Simulation summary

Compound  Space group  System  Functional  Remark  Result  experiment
cubic Ga4Re  Im-3m  -  r2SCAN  -  calculated energy band gap 0.00 eV  -
trigonal CrO6Se2  P-3  -  r2SCAN  -  average volume per atom 14.1 A^3/atom  -
hexagonal LuPbPd  P-62m  -  r2SCAN  -  net magnetization 0.00 Bohr magnetons per atom  -
monoclinic AlHfO6Ta  C2/m  -  PBE  -  theoretical density 6.99 g/cm^3; energy above the convex hull of competing phases 81 meV per atom; cohesive energy of the solid 7.10 eV per atom  -
monoclinic Br7GaPt2  C2/m  -  r2SCAN+rVV10  -  theoretical density 5.54 g/cm^3; energy above the convex hull of competing phases 59 meV per atom; cohesive energy of the solid 3.05 eV per atom  -
tetragonal Mn4O5Zn  I-4  gap: HSE06, wavelength: 589, thickness: 500  r2SCAN+U  -  calculated Kane energy at the minimum direct band gap 0.41 eV  -
monoclinic F5Li2Pd  C2/c  -  r2SCAN  -  ΔEf -2.34 eV per atom  -
Cu3ScS3  R-3  -  r2SCAN  -  net magnetization 0.00 Bohr magnetons per atom  -
tetragonal MnRh2Te2Ti  I-42d  -  r2SCAN  -  net magnetization 0.00 Bohr magnetons per atom  -
tetragonal AcAl2Si2  I4/mmm  -  r2SCAN  -  theoretical density 5.40 g/cm^3; energy above the convex hull of competing phases 45 meV per atom; cohesive energy of the solid 4.37 eV per atom; DOS at EF 0.37 per eV per atom  -
triclinic Cl12H4N2Sb2  P1  -  r2SCAN+D4  -  ΔEf -0.59 eV per atom  -
triclinic Fe2Li3O8V3  P-1  -  r2SCAN+U  -  theoretical density 4.57 g/cm^3; energy above the convex hull of competing phases 34 meV per atom  -
cubic CoCsF6K  F-43m  -  HSE06  -  calculated minimum vertical gap between the valence and conduction bands 3.87 eV  -
Y2ZrO5  Cmc21  -  HSE06  -  calculated minimum vertical gap between the valence and conduction bands 6.16 eV  -
TiSi2S4Br3  Imma  -  r2SCAN+rVV10  -  net magnetization 0.00 Bohr magnetons per atom  -
rhombohedral AgCuO2  R-3m  -  r2SCAN  -  theoretical density 7.22 g/cm^3; cohesive energy of the solid 3.62 eV per atom  -
elpasolite (dipotassium sodium aluminum hexafluoride)  -  -  DD-r2SCANH  -  calculated energy band gap 13.81 eV  -
trigonal As2Be2Ca  P-3m1  -  r2SCAN  -  theoretical density 3.92 g/cm^3; cohesive energy of the solid 3.84 eV per atom  -
monoclinic thallium triborate  C2/c  -  r2SCAN+rVV10  -  average volume per atom 10.6 A^3/atom  TlB3O5 (P212121): volume 12.18 Å³/atom (diffraction)
pyrite-type MgSe2  Pa-3  -  r2SCAN  -  theoretical density 4.46 g/cm^3; energy above the convex hull of competing phases -12 meV per atom; cohesive energy of the solid 3.25 eV per atom  -
rhombohedral Ba2O6PoTi  R3m  -  HSE06  -  calculated energy band gap 3.79 eV  -
tetragonal KMn4P3  P4/mmm  -  r2SCAN+rVV10  -  largest atom-resolved magnetic moment 3.70 μ_B; saturation magnetic polarisation Js 0.00 T; ferromagnetic stabilization energy relative to the lowest competing magnetic order -254 meV per magnetic atom  -
monoclinic N2SiSr  P21/c  -  r2SCAN  -  net magnetization 0.00 Bohr magnetons per atom  -
monoclinic Ce3Cs5F18Na4  Cm  -  r2SCAN+U  the magnetic order is undecided  net magnetization 0.10 Bohr magnetons per atom  -
BaCd(SO4)2  C2/c  -  HSE06  -  calculated minimum vertical gap between the valence and conduction bands 6.44 eV; theoretical density 3.95 g/cm^3  -
orthorhombic EuO6Sn2Sr  Cmmm  -  r2SCAN  the magnetic order is undecided  largest atom-resolved magnetic moment 6.69 μ_B; saturation magnetic polarisation Js 0.60 T; absolute spin polarisation at the Fermi level 92 %; ferromagnetic stabilization energy relative to the lowest competing magnetic order 1 meV per magnetic atom  -
Li2CuPb  F-43m  -  r2SCAN  -  average volume per atom 16.3 A^3/atom  -
orthorhombic B6CeFeRe  Imm2  -  r2SCAN  -  theoretical density 8.67 g/cm^3; energy above the convex hull of competing phases 52 meV per atom; cohesive energy of the solid 6.41 eV per atom; DOS at EF 0.50 per eV per atom  -
Li2CaMgBi2  P-4m2  -  r2SCAN  -  theoretical density 4.79 g/cm^3; energy above the convex hull of competing phases 80 meV per atom; cohesive energy of the solid 2.59 eV per atom  -
monoclinic LaLiP2Sn  C2/m  -  r2SCAN  -  ΔEf -0.95 eV per atom  -
cristobalite-type boron arsenate  -  -  r2SCAN+rVV10  -  theoretical density 3.71 g/cm^3; energy above the convex hull of competing phases -52 meV per atom; cohesive energy of the solid 5.32 eV per atom  density 3.642 g/cm³ (tetragonal, calculated from X-ray cell)
AgCuSiS3  Cc  -  r2SCANh  -  average volume per atom 19.2 A^3/atom  -